Computed values

1. Hf2ZrSe6 (No. 164), neutral vacancy on the Zr sublattice, cell size N_atoms = 36: PBE+D3(BJ) (remark: doubtful: the moment doesn't fit the electron count, so bands are partly filled on this k-mesh) total spin moment per cell 1.751 μB, largest atomic spin magnetic moment 0.182 μB
2. Ga3As2Sb (No. 44), (010) facet, 18.5 Å thick: PBE E_vac − E_VBM 4.53 eV
3. AlN (F-43m): PBE+D3 volume 10.6 Å³/atom; vs expt.: AlN (P63mc): volume 10.43 Å³/atom (diffraction)
4. 3C-silicon carbide, (110) facet, H-terminated 4.7 Å slab: RPBE+D3 electron affinity (EA) 2.39 eV
5. ScNb2VB4 (Amm2), (010) surface, 8.3 Å film: RPBE average DOS within approximately ±0.2 eV of the Fermi level 0.692 states/eV per atom
6. BiVS2Se2 (No. 6), atomically thin sheet, 1L nanosheet: PBE+D3(BJ) (remark: doubtful) average DOS within approximately ±0.2 eV of the Fermi level 0.270 states/eV per atom
7. BiSbTe3 (No. 10): PBE+D3(BJ) average nearest-neighbor distance around Bi (CN = 6) 3.141 Å
8. ordered Zr1.5Ti0.5N (No. 38), (010) facet, 11.5 Å thick: r2SCAN average DOS within approximately ±0.2 eV of the Fermi level 0.762 states/eV per atom